At the PET-OMAD-S (machine-learned potential) level, LaCu2Si2 (Fmmm) shows a Debye temperature derived from elastic moduli of 406.8 K. As measured, LaCu2Si2 (I4/mmm) has a Debye temperature of 410 K (polycrystal, calorimetric, low-temperature specific heat by thermal relaxation).